Calculated properties

Calculations on VCl3 (R-3) with RPBE (remark: it relaxed far from the starting structure) yield a unit-cell edge length a of 6.360 Å and a cell length c of 21.555 Å. When it is measured, a = 6.045 Å (FeCl3 type, X-ray powder diffraction).

Calculations on A15 vanadium-gallium with PBE0 yield a unit-cell edge length a of 4.896 Å. Measurements on it find a = 4.816 Å (A15).

With DFT-PBE, we obtain for UB4 (uranium tetraboride) (P4/mbm) a unit-cell edge length a of 7.034 Å and a cell length c of 3.956 Å. Experimentally, UB4 (P4/mbm) has a = 7.08, c = 3.978 Å (ThB4 type, X-ray diffraction).

Calculations on B2 YAu (Pm-3m) with rev-vdW-DF2 yield a unit-cell edge length a of 3.576 Å. Experiment gives it a = 3.559 Å (diffraction).

Calculations on zinc-blende beryllium sulfide with DFT-PBE yield a unit-cell edge length a of 4.876 Å. Experimentally, it has a = 4.865 Å (sphalerite, 298 K).

With DFT-HSE06, we obtain for Mg3Sb2 (magnesium antimonide) (P-3m1) a unit-cell edge length a of 4.571 Å and a cell length c of 7.220 Å. Experiment gives it a = 4.56, c = 7.229 Å (trigonal A-type rare earth oxide structure, powder XRD).

With HSE06+D3, we obtain for defect chalcopyrite cadmium thiogallate a unit-cell edge length a of 5.505 Å and a cell length c of 10.085 Å. As measured, it has a = 5.577, c = 10.08 Å (defect chalcopyrite, 298 K).

With DFT-HSE06, we obtain for Nb3Se5Cl7 (P21/m) (remark: it relaxed far from the starting structure) a unit-cell edge length a of 9.058 Å, a cell length b of 12.556 Å, a cell length c of 8.495 Å and a unit-cell angle β of 105.76 deg.

With optB88-vdW, we obtain for ZrSnS3 (Pnma) a unit-cell edge length a of 9.326 Å, a cell length b of 3.752 Å and a cell length c of 13.860 Å. Experiment gives it a = 9.188, b = 3.717, c = 13.839 Å (295 K, diffraction, on the paper's own axes).

Calculations on K3B6O10Br (R3m) with B3LYP yield a unit-cell edge length a of 10.166 Å and a cell length c of 9.073 Å. In experiments on it, a = 10.125, c = 8.869 Å (296 K, diffraction).

With revPBE, we obtain for double perovskite Ba2YbTaO6 a unit-cell edge length a of 8.527 Å. Experimentally, Ba2YbTaO6 (Fm-3m) has a = 8.39 Å (diffraction).

With r2SCAN+rVV10, we obtain for YGa2 (P6/mmm) a unit-cell edge length a of 4.165 Å and a cell length c of 4.110 Å. When it is measured, a = 4.211, c = 4.112 Å (diffraction).

Calculations on layered perovskite Sr2RuO4 (I4/mmm) with RPBE yield a unit-cell edge length a of 3.925 Å and a cell length c of 13.012 Å. Measurements on it find a = 3.87, c = 12.74 Å (K2NiF4 type).

Calculations on EuPd2Si2 (I4/mmm) with revPBE yield a unit-cell edge length a of 4.270 Å and a cell length c of 10.055 Å. Experiment gives EuPd2Si2 (I4/mmm) a = 4.16 Å (50 K).

With HSEsol, we obtain for cubic potassium zinc fluoride a unit-cell edge length a of 4.022 Å. In the lab, it shows a = 4.06 Å (perovskite, cubic perovskite cell).

Calculations on LiOH (lithium hydroxide) (P4/nmm) with DFT-r2SCAN yield a unit-cell edge length a of 3.521 Å and a cell length c of 4.282 Å. As measured, it has a = 3.56 Å (PbO type).

Calculations on RbTbSe2 (R-3m) with HSE06+D3 yield a unit-cell edge length a of 4.156 Å and a cell length c of 23.419 Å. In experiments on RbTbSe2 (R-3m), a = 4.22, c = 23.631 Å (153 K, X-ray diffraction).

Calculations on CdO (Fm-3m) with rev-vdW-DF2 yield a unit-cell edge length a of 4.725 Å. Measurements on it find a = 4.695 Å (298 K).

With DFT-r2SCAN, we obtain for perovskite potassium nickel trifluoride a unit-cell edge length a of 3.997 Å. Experimentally, it has a = 4.01 Å (cubic, single crystal, 275 K, X-ray Bond technique).

Calculations on β-NbPt3 with revPBE yield a unit-cell edge length a of 4.946 Å, a cell length b of 5.625 Å, a cell length c of 9.430 Å and a unit-cell angle β of 100.67 deg. Experiment gives it b = 5.537 Å (on the paper's own axes).

Calculations on cubic Laves phase ZrFe2 with DFT-HSE06 yield a unit-cell edge length a of 7.230 Å. Experiment gives ZrFe2 (Fd-3m) a = 7.07 Å (cubic).

Calculations on ErCl3 (erbium chloride) (C2/m) with DFT-r2SCAN yield a unit-cell edge length a of 6.823 Å, a cell length b of 11.787 Å, a cell length c of 6.579 Å and a unit-cell angle β of 109.69 deg.

With BEEF-vdW, we obtain for ZrCl4 (zirconium tetrachloride) (P2/c) a unit-cell edge length a of 6.576 Å, a cell length b of 7.742 Å, a cell length c of 6.375 Å and a unit-cell angle β of 108.57 deg. In experiments on ZrCl4 (P2/c), a = 6.361, b = 7.407, c = 6.256 Å (X-ray diffraction, on the paper's own axes).

With revPBE, we obtain for CsCl-type CsAu (Pm-3m) a unit-cell edge length a of 4.557 Å. When it is measured, a = 4.258 Å (single crystal, single-crystal structure refinement).